First-principles data

BSi2As [I-42d]
functional: r2SCAN
average volume per atom: 16.2 Å³/atom

Hf2AlC MAX phase [P63/mmc]
functional: TM
average volume per atom: 16.3 Å³/atom

ZrTa2Si2 [P4/mbm]
functional: r2SCAN
average volume per atom: 16.5 Å³/atom

GaB2P3 [P3m1, no. 156], -0.8% (0001) biaxial strain
functional: r²SCANh
average volume per atom: 14.0 Å³/atom

CsMg3ZnPAs2 [Pmm2]
functional: vdW-DF3-opt1
average volume per atom: 24.4 Å³/atom

InVO4 [Cmcm, no. 63]
functional: HSE06
average volume per atom: 13.6 Å³/atom
experiment: volume 13.53 Å³/atom (diffraction)

ScAu5 [P4/mmm]
functional: PBEsol
average volume per atom: 17.6 Å³/atom

Rh3AsP [I212121], +0.8% biaxial strain in the (100) plane
functional: PET-OMat-S (machine-learned potential)
average volume per atom: 15.0 Å³/atom

ordered In0.5Ga0.5As0.5Sb0.5 [P2_1/m, no. 11]
functional: PBEsol
average volume per atom: 23.7 Å³/atom

ZnInPS [R3m, no. 160]
functional: PBEsol
average volume per atom: 22.5 Å³/atom

Rb2LiTcO4 [I-4, no. 82]
functional: PBEsol
average volume per atom: 16.5 Å³/atom

HfRh4Zn2Si [P4/mmm, no. 123]
functional: SCAN
average volume per atom: 13.7 Å³/atom

Hf2ZrTiN4 [P4mm]
functional: HSE06
average volume per atom: 11.2 Å³/atom

Cs2CaGeCl6 [Fm-3m, no. 225]
functional: HSE06
average volume per atom: 31.3 Å³/atom

MnP-type PtGe [Pnma, no. 62], +1.5% (001) biaxial strain
functional: HSE12s
average volume per atom: 16.4 Å³/atom
experiment: unstrained PtGe (Pnma): volume 16.14 Å³/atom (diffraction)

Ba2GaSi [Amm2, no. 38]
functional: SevenNet-0 (machine-learned potential)
average volume per atom: 33.9 Å³/atom

Mg2Cu3S4Te [R3m, no. 160], +1.5% [0001] uniaxial strain
functional: PET-OMat-S (machine-learned potential)
average volume per atom: 21.5 Å³/atom

Cd2HfSnO6 [R3, no. 146]
functional: PBEsol
average volume per atom: 12.5 Å³/atom

antifluorite Mg2Ge [Fm-3m]
functional: PBEsol
average volume per atom: 21.4 Å³/atom

Al3BN4 [P-43m, no. 215], pressurized to 6 GPa
functional: r2SCAN
average volume per atom: 9.0 Å³/atom

SrAuSn2Si [I4mm, no. 107]
functional: r2SCAN
average volume per atom: 24.6 Å³/atom

Si3C [P3m1, no. 156], pressurized to 5 GPa
functional: GFN1-xTB (tight binding)
average volume per atom: 15.6 Å³/atom

CuCdAlS3 [Cm], +2% biaxial strain in the (001) plane
functional: optB88-vdW
average volume per atom: 21.7 Å³/atom

orthorhombic LaTaO4
functional: rev-vdW-DF2
average volume per atom: 13.6 Å³/atom
experiment: volume 13.72 Å³/atom (diffraction)

ScHfGe4 [Pm]
functional: optB88-vdW
average volume per atom: 18.8 Å³/atom

BeZnSe2 [P-4m2, no. 115]
functional: r2SCAN
average volume per atom: 19.9 Å³/atom

Ba2CaScSb2 [P-4m2, no. 115]
functional: HSE06
average volume per atom: 35.3 Å³/atom

TaMoS3Te [P3m1, no. 156], -2% (0001) biaxial strain
functional: rVV10
average volume per atom: 20.6 Å³/atom

CsKCd2SPo2 [Cm]
functional: PBEsol
average volume per atom: 36.0 Å³/atom

Sr3SSe2 [P-3m1, no. 164], pressurized to 0.5 GPa
functional: PET-MAD-S 1.6+D3(BJ) (machine-learned potential)
average volume per atom: 28.9 Å³/atom

Zr6Ti4CuAg [I4/mmm, no. 139]
functional: PBEsol
average volume per atom: 19.0 Å³/atom

GeSH2 [Cm, no. 8]
functional: r²SCAN+rVV10
remark: doubtful: it relaxed to a cell whose proportions differ from the given one's by over 8%
average volume per atom: 19.2 Å³/atom